crystal; space group; expt.; theory; result
La2Ir4GaAs3; P-4m2, No. 115; -; r²SCAN; "unscreened Drude plasma energy 3.38 eV; lowest bare plasma energy over all polarisations 2.51 eV; energy of the lowest plasmon mode 16.22 eV; solar absorptivity of the opaque material 50 %; visible light transmittance of a 10 nm film 31 %; width of the photon-energy range with hyperbolic dispersion 0.00 eV"
Zr5O2N5; C2/m, No. 12; -; r²SCAN; "unscreened Drude plasma energy 2.83 eV; lowest bare plasma energy over all polarisations 1.34 eV; energy of the lowest plasmon mode 1.37 eV; interband transition threshold 2.07 eV; width of the transparency window above the plasmon 0.70 eV; solar absorptivity of the opaque material 70 %"
PrCuSn; P63/mmc, No. 194; -; r²SCAN; "unscreened Drude plasma energy 2.65 eV; lowest bare plasma energy over all polarisations 1.77 eV; energy of the lowest plasmon mode 12.94 eV; −ε1/ε2 at 633 nm 0.05; solar absorptivity of the opaque material 50 %; visible light transmittance of a 10 nm film 42 %"
ScPd5Si; P4/mmm; -; r²SCAN; "unscreened Drude plasma energy 3.84 eV; lowest bare plasma energy over all polarisations 3.54 eV; interband transition threshold 0.53 eV; solar absorptivity of the opaque material 45 %; visible light transmittance of a 10 nm film 13 %; width of the photon-energy range with hyperbolic dispersion 0.00 eV"
RhPt3Zn4; P4/mmm, No. 123; -; r²SCAN; "unscreened Drude plasma energy 5.67 eV; lowest bare plasma energy over all polarisations 5.38 eV; energy of the lowest plasmon mode 19.47 eV; −ε1/ε2 at 633 nm 0.16; solar absorptivity of the opaque material 39 %; visible light transmittance of a 10 nm film 26 %"
Sr4Cu2Al3; C2/m, No. 12; -; r²SCAN; "unscreened Drude plasma energy 2.95 eV; lowest bare plasma energy over all polarisations 2.27 eV; energy of the lowest plasmon mode 10.47 eV; −ε1/ε2 at 633 nm 0.63; solar absorptivity of the opaque material 40 %; visible light transmittance of a 10 nm film 40 %"
PdAuAl2; P4/mmm, No. 123; -; r²SCAN; "unscreened Drude plasma energy 7.67 eV; lowest bare plasma energy over all polarisations 7.38 eV; energy of the lowest plasmon mode 18.10 eV; −ε1/ε2 at 633 nm 0.29; solar absorptivity of the opaque material 30 %; visible light transmittance of a 10 nm film 21 %"
SrMgAu; P-62m, No. 189; -; r²SCAN; "unscreened Drude plasma energy 3.81 eV; lowest bare plasma energy over all polarisations 3.46 eV; energy of the lowest plasmon mode 4.01 eV; width of the transparency window above the plasmon 0.00 eV; −ε1/ε2 at 633 nm 0.80; solar absorptivity of the opaque material 31 %"
Zr3IrGa5; P-62m, No. 189; -; r²SCAN; "unscreened Drude plasma energy 3.22 eV; lowest bare plasma energy over all polarisations 2.98 eV; energy of the lowest plasmon mode 16.43 eV; solar absorptivity of the opaque material 49 %; visible light transmittance of a 10 nm film 18 %; width of the photon-energy range with hyperbolic dispersion 0.00 eV"
HfNb3Mo2; P4/mmm, No. 123; -; r²SCAN; "unscreened Drude plasma energy 5.75 eV; lowest bare plasma energy over all polarisations 4.25 eV; energy of the lowest plasmon mode 12.12 eV; −ε1/ε2 at 633 nm 0.15; solar absorptivity of the opaque material 34 %; visible light transmittance of a 10 nm film 15 %"
Ni6In2C; P4/mmm; -; r²SCAN; "unscreened Drude plasma energy 3.36 eV; lowest bare plasma energy over all polarisations 3.07 eV; energy of the lowest plasmon mode 14.93 eV; −ε1/ε2 at 633 nm 0.28; solar absorptivity of the opaque material 42 %; visible light transmittance of a 10 nm film 35 %"
ScRuRhAl; Pmmm, No. 47; -; r²SCAN; "unscreened Drude plasma energy 5.39 eV; lowest bare plasma energy over all polarisations 5.19 eV; energy of the lowest plasmon mode 16.74 eV; solar absorptivity of the opaque material 47 %; visible light transmittance of a 10 nm film 29 %; width of the photon-energy range with hyperbolic dispersion 0.00 eV"
Fe2RuSi; Pmmm, No. 47; -; r²SCAN; "unscreened Drude plasma energy 3.70 eV; lowest bare plasma energy over all polarisations 1.26 eV; energy of the lowest plasmon mode 20.58 eV; solar absorptivity of the opaque material 41 %; visible light transmittance of a 10 nm film 17 %; width of the photon-energy range with hyperbolic dispersion 0.00 eV"
Y3RhIr2In3; P-62m, No. 189; -; r²SCAN; "unscreened Drude plasma energy 3.32 eV; lowest bare plasma energy over all polarisations 2.76 eV; energy of the lowest plasmon mode 13.56 eV; solar absorptivity of the opaque material 41 %; visible light transmittance of a 10 nm film 28 %; width of the photon-energy range with hyperbolic dispersion 0.00 eV"
Cu5SnGe; P4/mmm, No. 123; -; r²SCAN; "unscreened Drude plasma energy 7.53 eV; lowest bare plasma energy over all polarisations 6.37 eV; energy of the lowest plasmon mode 14.70 eV; −ε1/ε2 at 633 nm 0.48; solar absorptivity of the opaque material 30 %; visible light transmittance of a 10 nm film 38 %"
HfPd4Zn3; Pmma, No. 51; -; r²SCAN; "unscreened Drude plasma energy 3.96 eV; lowest bare plasma energy over all polarisations 2.68 eV; energy of the lowest plasmon mode 12.43 eV; −ε1/ε2 at 633 nm 0.24; solar absorptivity of the opaque material 41 %; visible light transmittance of a 10 nm film 33 %"
Y6AsTe5; C2/m, No. 12; -; r2SCAN+rVV10; "unscreened Drude plasma energy 2.95 eV; lowest bare plasma energy over all polarisations 2.58 eV; energy of the lowest plasmon mode 16.07 eV; −ε1/ε2 at 633 nm 0.01; solar absorptivity of the opaque material 54 %; visible light transmittance of a 10 nm film 71 %"
delta-yttrium dihydride; -; YH2 (Fm-3m): plasma energy = 4.45 eV (film, ellipsometry); r²SCAN; "unscreened Drude plasma energy 4.74 eV; energy of the lowest plasmon mode 1.67 eV; interband transition threshold 2.03 eV; width of the transparency window above the plasmon 0.36 eV; solar absorptivity of the opaque material 49 %; visible light transmittance of a 10 nm film 67 %"
Mn2TaAl; P4/mmm, No. 123; -; r²SCAN; "unscreened Drude plasma energy 4.44 eV; lowest bare plasma energy over all polarisations 4.10 eV; energy of the lowest plasmon mode 19.62 eV; solar absorptivity of the opaque material 46 %; visible light transmittance of a 10 nm film 26 %; width of the photon-energy range with hyperbolic dispersion 0.00 eV"
CaYRu2Si4; Pm, No. 6; -; r²SCAN; "unscreened Drude plasma energy 3.35 eV; lowest bare plasma energy over all polarisations 2.05 eV; energy of the lowest plasmon mode 17.39 eV; solar absorptivity of the opaque material 52 %; visible light transmittance of a 10 nm film 34 %; width of the photon-energy range with hyperbolic dispersion 0.00 eV"
Ag2Au9Sb; P4/mmm; -; r²SCAN; "unscreened Drude plasma energy 5.81 eV; lowest bare plasma energy over all polarisations 5.59 eV; −ε1/ε2 at 633 nm 1.4; solar absorptivity of the opaque material 25 %; visible light transmittance of a 10 nm film 35 %; width of the photon-energy range with hyperbolic dispersion 0.00 eV"
HfCu2Ga2; I4/mmm; -; r²SCAN; "unscreened Drude plasma energy 5.89 eV; lowest bare plasma energy over all polarisations 5.49 eV; energy of the lowest plasmon mode 15.21 eV; solar absorptivity of the opaque material 41 %; visible light transmittance of a 10 nm film 32 %; width of the photon-energy range with hyperbolic dispersion 0.00 eV"
CaIrSb; Pnma; -; r²SCAN; "unscreened Drude plasma energy 3.76 eV; lowest bare plasma energy over all polarisations 3.04 eV; energy of the lowest plasmon mode 16.25 eV; −ε1/ε2 at 633 nm 0.13; solar absorptivity of the opaque material 46 %; visible light transmittance of a 10 nm film 44 %"